First-principles data

With GGA-PBEsol, we obtain for Sc4AuCu3 (space group P4/mmm) a volume of 17 Å³/atom.
With GGA-PBEsol, we obtain for CdZn2Te3 (space group P3m1) a volume of 30 Å³/atom.
Calculations on NbCdI4 (space group C2/m) with r²SCAN+D3(BJ) yield a volume of 34 Å³/atom.
With r²SCAN, we obtain for Ta3Mo5 (space group Amm2) a volume of 16 Å³/atom.
Calculations on Cu2Ge (space group P-62m) with PET-OMat-S (machine-learned potential) yield a volume of 14 Å³/atom.
Calculations on MgZr3N (space group Pmmm) (at 8 GPa) with MACE-MPA-0 (machine-learned potential) yield a volume of 18 Å³/atom.
Calculations on In3BN3P (space group P3m1) (-2% isotropic strain within the (11-20) plane) with HSE06 yield a volume of 14 Å³/atom.
Calculations on LaScS2 (space group R3m) with GGA-PBEsol yield a volume of 21 Å³/atom.
Calculations on LiInTe2 (space group P-3m1) (ε_[11-20] = +0.75%, uniaxial) with PET-OMat-S (machine-learned potential) yield a volume of 28 Å³/atom.
Calculations on Pt4Si (space group I4/m) with LAK yield a volume of 16 Å³/atom.
Calculations on HfSn2 (space group I4/mcm) with PET-MAD-S 1.6 (machine-learned potential) yield a volume of 26 Å³/atom.
With HSE06, we obtain for chalcopyrite ZnSnAs2 a volume of 26 Å³/atom. Experimentally, ZnSnAs2 (I-42d) has a volume of 25.04 Å³/atom (diffraction).
Calculations on ordered In0.5Ga0.5P (space group P3m1) with GFN1-xTB (tight binding) yield a volume of 24 Å³/atom.
With r²SCAN, we obtain for Li3Lu2ScPt3Ge3 (space group Imm2) a volume of 16 Å³/atom.
With rVV10, we obtain for β-SrBr2 a volume of 34 Å³/atom. Experimentally, SrBr2 (P4/n) has a volume of 32.22 Å³/atom (diffraction).
With rVV10, we obtain for Sr2H4SeS3 (space group Cm) (ε_[001] = -3%, uniaxial) a volume of 22 Å³/atom.
With PET-OMAD-S (machine-learned potential), we obtain for TaNbAu3 (space group Cmcm) a volume of 17 Å³/atom.
Calculations on Ta8Si3C (space group P422) with r²SCAN yield a volume of 15 Å³/atom.
Calculations on MgZnSi2Sb3P (space group P1) (+1.6% uniaxial strain along [001]) with HSE06 yield a volume of 27 Å³/atom.
Calculations on AcLaTl2Se3S (space group Pm) with HSE06 yield a volume of 33 Å³/atom.
With HSE06+D3(BJ), we obtain for HfZrSnS6 (space group R3) a volume of 22 Å³/atom.
Calculations on CuAl2-type Ta2Ni with PET-OMat-S (machine-learned potential) yield a volume of 16 Å³/atom. In experiments on it, the volume is 15.69 Å³/atom (diffraction).
Calculations on Ta3B4 (space group Immm) with r²SCAN-L yield a volume of 10 Å³/atom. As measured, it has a volume of 10.30 Å³/atom (diffraction).
Calculations on LaBrI2 (space group Cmcm) (+3% biaxial strain in the (010) plane) with rVV10 yield a volume of 39 Å³/atom.
Calculations on La2Pt (space group I4/mcm) with PET-OMat-S (machine-learned potential) yield a volume of 29 Å³/atom.
With GAM, we obtain for CsBe4P3 (space group P4/mmm) (ε_[100] = -1%, uniaxial) a volume of 17 Å³/atom.
With GGA-PBEsol, we obtain for InNbO4 (space group I4_1/a) a volume of 11 Å³/atom. As measured, InNbO4 (P2/c) has a volume of 11.96 Å³/atom (diffraction).
With PET-MAD-S 1.6 (machine-learned potential), we obtain for Ca3S2Se (space group P-3m1) (-2.4% isotropic strain within the (10-10) plane) a volume of 23 Å³/atom.
With GGA-PBEsol, we obtain for rock-salt GaN (space group Fm-3m) a volume of 9 Å³/atom. Experimentally, GaN (P63mc) has a volume of 11.52 Å³/atom (diffraction).
Calculations on tetragonal SiS2 (+0.8% isotropic strain within the (100) plane) with r²SCAN yield a volume of 23 Å³/atom. Measurements on unstrained SiS2 (I-42d) find a volume of 21.34 Å³/atom (diffraction).
With HSE06, we obtain for CoGe (space group Pnma) a volume of 13 Å³/atom.
With LDA, we obtain for V2Al (space group Cmcm) a volume of 13 Å³/atom.